DFT results

At the PBE level, TiSi2O6 (C222, No. 21) (ordering with C222 symmetry, 33% of pairs unlike) shows a formation energy per atom of -2.8 eV atom⁻¹. According to PBEsol, ordered Zr0.75Ti0.25O2 (I-42m, No. 121) (remark: doubtful) has a lattice parameter c of 10.38 Å. According to MACE-MPA-0 (machine-learned potential), GaInAl2N4 (P2/m) has a bulk modulus B of 232 GPa. According to PET-OMat-S (machine-learned potential), LaAgOS (P3m1, No. 156) (+1.6% biaxial strain parallel to (0001)) has a mean atomic volume of 23 A^3/atom. Experimentally, unstrained LaAgOS (P4/nmm) has a volume of 18.53 Å³/atom (diffraction). At the PBEsol level, cubic Laves phase SrPd2 (Fd-3m) (remark: without LO-TO splitting) shows a highest Γ-point phonon frequency of 221 cm-1. According to PBEsol, Ru2IrNiSi8 (P2/m, No. 10) (-1% biaxial strain parallel to (001)) has an electronic density of states near the Fermi level (within about 0.4 eV) of 0.411 states/eV per atom, an energy relative to the unstrained structure of 1.183 meV atom⁻¹ and a direction-averaged in-plane stress σip (positive for tension) of -1.065 GPa. According to optB88-vdW, Sn3N4 (P31c, No. 159) (remark: doubtful) has a directional harmonic mean hole mass ⟨1/mh*⟩⁻¹ of 1.555 mₑ. At the r2SCAN+rVV10 level, β-H2NiO2 (at p = 1 GPa) shows a unit-cell edge length a of 3.106 Å, a lattice parameter c of 4.389 Å, a density of 4.197 g/cm^3, an average nearest-neighbor distance ⟨dNN⟩ of 1.186 Å, a minimum first-shell distance around Ni of 2.057 Å and a maximum distance from Ni to its first-shell neighbors of 2.057 Å. Experiment gives H2NiO2 (hP3, P-3m1) at ambient pressure a = 3.13 Å. Experiment gives H2NiO2 (theophrastite, P-3m1) at ambient pressure a density of 3.95 g/cm³ (calculated from X-ray cell). At the LDA level, RhCo3 (Cmmm, No. 65) shows a net spin moment of 1.4 μB/atom. At the PET-OMat-S (machine-learned potential) level, Mg2CdZn3O6 (P3m1, No. 156) (+2.4% biaxial strain parallel to (11-20)) shows an energy relative to the unstrained structure of 9.825 meV atom⁻¹ and a direction-averaged in-plane stress σip (positive for tension) of 6.196 GPa. At the PBE+D3(BJ) level, LuS (F-43m, No. 216) shows a formation energy per atom of -1.6 eV atom⁻¹. In the lab, LuS (Fm-3m) shows a formation enthalpy of -416.6 kJ/mol (powder, 298 K, Knudsen effusion mass spectrometry with Gibbs-Duhem integration). According to SCAN, cubic perovskite SrNbO3 (Pm-3m, No. 221) has an electronic density of states near the Fermi level (within about 0.2 eV) of 0.247 states/eV per atom. At the PBE level, InAl2 (I4/mmm, No. 139) (at p = 4 GPa) (remark: doubtful) shows an electronic density of states near the Fermi level (within about 0.2 eV) of 0.385 states/eV per atom. At the PBEsol level, Cu shows an electronic density of states near the Fermi level (within about 0.2 eV) of 0.296 states/eV per atom, an average vF of 10.99 10⁵ m/s, a shear modulus (VRH average) of 58.81 GPa, a Hill Young's modulus EH of 157.7 GPa, an elastic stiffness c11 of 205.5 GPa and an elastic stiffness c12 of 145.5 GPa. In experiments on it, the shear modulus is 45 GPa (fcc), the Young's modulus is 120 GPa (293 K, soft), the C11 is 170 GPa (fcc, single crystal, 298 K) and the C12 is 121.4 GPa (single crystal, 300 K). According to r²SCAN, Y2Al3BN6 (Cm, No. 8) has a directional harmonic mean hole mass ⟨1/mh*⟩⁻¹ of 1.368 mₑ. At the r²SCAN level, B19 WIr shows an electronic density of states near the Fermi level (within about 0.2 eV) of 0.584 states/eV per atom and an average vF of 6.091 10⁵ m/s. At the SCC-DFTB (tight binding) level, Ag (R-3m) (+1.5% uniaxial strain along [1-100]) shows a mean atomic volume of 19 A^3/atom. As measured, unstrained Ag (Fm-3m) has a volume of 16.87 Å³/atom (diffraction). According to r2SCAN+rVV10, AlBNAs (R3m) (at 2 GPa) has a unit-cell edge length a of 2.972 Å, a lattice parameter c of 39.10 Å, a density of 4.222 g/cm^3, an average nearest-neighbor distance ⟨dNN⟩ of 1.877 Å, a minimum first-shell distance around Al of 1.822 Å and a maximum distance from Al to its first-shell neighbors of 1.921 Å. At the LDA level, ordered NiGe0.5Si0.5 (Pmn21, No. 31) (with the lattice vectors of Pd2GeSi) (remark: doubtful) shows an electronic density of states near the Fermi level (within about 0.2 eV) of 0.385 states/eV per atom. At the LAK level, MnP-type FeAs (Pnma, No. 62) (+1.5% biaxial (100) strain at constant perpendicular cell length) (remark: doubtful) shows an electronic density of states near the Fermi level (within about 0.2 eV) of 0.078 states/eV per atom. According to PBE, ordered Sc0.25In0.25Al0.5N (P2/m, No. 10) (+1% biaxial strain parallel to (001)) has a unit-cell edge length a of 5.346 Å, a lattice constant b of 3.115 Å, a lattice parameter c of 5.358 Å, a density of 5.322 g/cm^3, an average nearest-neighbor distance ⟨dNN⟩ of 2.137 Å and a minimum first-shell distance around Al of 2.093 Å. According to PBE+rVV10L, a 2D sheet of In2Te2S (remark: doubtful: it includes the strain energy of another functional's geometry) has a formation energy per atom of -0.2 eV atom⁻¹. According to GW (G0W0 from PBE), ScAlO3 (R3c, No. 161) has a calculated smallest direct gap of 7.471 eV. According to PBEsol, SnS (Pnma) has a unit-cell edge length a of 11.12 Å, a lattice constant b of 3.986 Å, a lattice parameter c of 4.227 Å, a density of 5.347 g/cm^3, an average nearest-neighbor distance ⟨dNN⟩ of 2.629 Å and a minimum first-shell distance around Sn of 2.629 Å. In experiments on it, a = 11.2, b = 3.987, c = 4.334 Å (diffraction, on the paper's own axes) and the density is 5.197 g/cm³ (herzenbergite, calculated from cell, X-ray).